Simulation summary

Within HSE, Hf<sub>3</sub>CrN<sub>4</sub> [Pm-3m] is found to have a largest spin moment on one atom of 3.491 μB. H4MnO2BrCl [Cm] (+0.5% uniaxial strain along [010]) was studied in HSE, where its largest spin moment on one atom equals 4.599 μB. chromium(II) bromide [P4<sub>2</sub>/mnm] was studied in rev-vdW-DF2, where its largest spin moment on one atom equals 3.681 μB. Within r²SCAN, Li<sub>2</sub>LaV<sub>2</sub>O<sub>7</sub> [I4/mmm] is found to have a largest spin moment on one atom of 0.530 μB. Ca<sub>3</sub>Ir<sub>2</sub>CrO<sub>9</sub> [Cmcm] was studied in r²SCAN, where its largest spin moment on one atom equals 2.640 μB. Within GGA-PBE, AgCrTiS4 [P2/m] (on the lattice of AgCrHfS4) is found to have a largest spin moment on one atom of 3.116 μB. Mo<sub>11</sub>Fe<sub>2</sub>Ni<sub>13</sub> [R-3m] was studied in GGA-PBE, where its largest spin moment on one atom equals 2.450 μB. Within PBEsol+U, MnZnSe<sub>2</sub> [Cm] is found to have a largest spin moment on one atom of 4.463 μB. Within PBE+U, K3Mn2SbO6 [C2/m] is found to have a largest spin moment on one atom of 4.610 μB. Within PBE+U, MgNi<sub>3</sub>Mn<sub>4</sub>O<sub>12</sub> [Im-3] is found to have a largest spin moment on one atom of 3.030 μB. Within PBE+U, Gd3Rh9Sn3Si2 [P-62m] is found to have a largest spin moment on one atom of 6.910 μB. Within GGA-PBEsol, Fe<sub>2</sub>Se<sub>3</sub>O<sub>9</sub> [P6<sub>3</sub>/m] (uniaxially strained by +3% along [0001], zero transverse strain) (remark: not the ground state) is found to have a largest spin moment on one atom of 3.934 μB, an energy relative to the unstrained cell of 3.086 meV/atom and a uniaxial stress, positive in tension of 2.762 GPa. Within RPBE, FeNiO<sub>2</sub> [C2/m] (ε_[010] = -1%, uniaxial) is found to have a largest spin moment on one atom of 3.444 μB, an energy relative to the unstrained cell of 0.251 meV/atom and a uniaxial stress, positive in tension of -1.647 GPa. tetragonal perovskite SRO [I4/mcm] was studied in GGA-PBE (remark: doubtful), where its largest spin moment on one atom equals 0.995 μB. Experiment gives SrRuO3 (Pnma) an ordered moment of 1.4 μB (for Ru, at a low temperature, by neutron diffraction, on a powder). Within LDA, MoReTe4 [P-6m2] is found to have a largest spin moment on one atom of 0.001 μB. Within r²SCAN, NaVS<sub>2</sub> [R3m] is found to have a largest spin moment on one atom of 1.818 μB. RbK₂Cr₈O₁₇ [Cm] was studied in r²SCAN, where its largest spin moment on one atom equals 2.620 μB. Within GGA-PBEsol, Li<sub>4</sub>Fe<sub>3</sub>NiO<sub>8</sub> [R-3m] (under biaxial strain of -3.6% in the (0001) plane) (remark: doubtful) is found to have a largest spin moment on one atom of 1.133 μB and an energy relative to the unstrained cell of 23.87 meV/atom. V<sub>3</sub>Pd<sub>20</sub>B<sub>6</sub> [Fm-3m] was studied in GGA-PBE, where its largest spin moment on one atom equals 1.940 μB. Within PBE+U, Cs<sub>2</sub>RbCrO<sub>3</sub> [P2<sub>1</sub>/c] is found to have a largest spin moment on one atom of 2.890 μB. Within PBE+U, Mg2NiV2O8 [Cmce] is found to have a largest spin moment on one atom of 1.780 μB. BaLaCoO<sub>4</sub> [Aea2] was studied in PBE+U, where its largest spin moment on one atom equals 2.900 μB. Ni<sub>2</sub>HfTiO<sub>6</sub> [R3] (under biaxial strain of +1.6% in the (0001) plane) was studied in GGA-PBEsol, where its largest spin moment on one atom equals 1.526 μB. Within GGA-PBEsol, yttrium chromite [Pm-3m] (at the lattice parameters of YTiO<sub>3</sub>) is found to have a largest spin moment on one atom of 2.630 μB. Measurements on unstrained YCrO3 (orthorhombic perovskite, Pnma) find an ordered moment of 2.45 μB (for Cr, 12 K, neutron powder diffraction).